Computed values

According to r2SCAN, CoIrAl2 (space group P4/mmm) has a density of states within about 0.2 eV of the Fermi level of 0.227 states/eV per atom, a mean Fermi velocity of 6.143 10⁵ m/s, a spin polarisation near the Fermi level of 39.95 % and a largest spin moment on one atom of 0.680 μB.
According to PBE+SOC, CsCl-type YZn (at 6 GPa) has a density of states within about 0.2 eV of the Fermi level of 1.135 states/eV per atom and a mean Fermi velocity of 2.848 10⁵ m/s.
According to PBE, trigonal CrMoN2 (space group P3m1, no. 156) (+2.25% shear strain between [11-20] and [0001]) (remark: doubtful) has a density of states within about 0.2 eV of the Fermi level of 0.580 states/eV per atom, an energy relative to the unstrained cell of 2.961 meV/atom and a shear stress of 4.582 GPa.
At the LDA level, L12 ScAl3 shows a density of states within about 0.2 eV of the Fermi level of 0.300 states/eV per atom, a shear modulus (Hill average) of 77.68 GPa, a Young's modulus (Hill average) of 182.4 GPa, an elastic constant C11 of 193.1 GPa, an elastic constant C12 of 43.45 GPa and an elastic constant C44 of 79.63 GPa. In experiments on it, the shear modulus is 68.4 GPa (polycrystal, ultrasonic pulse echo) and the Young's modulus is 166 GPa (295 K).
At the PBE level, tetragonal La2FeGaO6 (space group P4/mmm, no. 123) shows a density of states within about 0.2 eV of the Fermi level of 0.298 states/eV per atom and a spin polarisation near the Fermi level of -66.02 %.
At the PBE level, AlNi (space group R-3m) (+4.5% biaxial strain in the (0001) plane) shows a density of states within about 0.2 eV of the Fermi level of 0.402 states/eV per atom, a mean Fermi velocity of 6.486 10⁵ m/s, an energy relative to the unstrained cell of 36.17 meV/atom and a mean in-plane stress, positive in tension of 9.505 GPa.
According to PBEsol, shandite-type Ni3Sn2S2 (space group R-3m, no. 166) (at 15 GPa) has a density of states within about 0.2 eV of the Fermi level of 0.449 states/eV per atom.
According to r2SCAN, cubic Rh2Sb (space group Fm-3m, no. 225) has a density of states within about 0.2 eV of the Fermi level of 0.403 states/eV per atom, a mean Fermi velocity of 7.326 10⁵ m/s, a shear modulus (Hill average) of 56.69 GPa, a Young's modulus (Hill average) of 153.7 GPa, an elastic constant C11 of 265.2 GPa and an elastic constant C12 of 132.6 GPa.